Computed values

| Crystal | Symmetry | Functional | Calculated E_gap [eV] | experiment |
|---|---|---|---|---|
| cubic perovskite CsCdBr3 | Pm-3m | hybrid DFT (HSE06) | 1.94 | CsCdBr3 (P63/mmc): optical gap = 4.1 eV (experimental value quoted from earlier work) |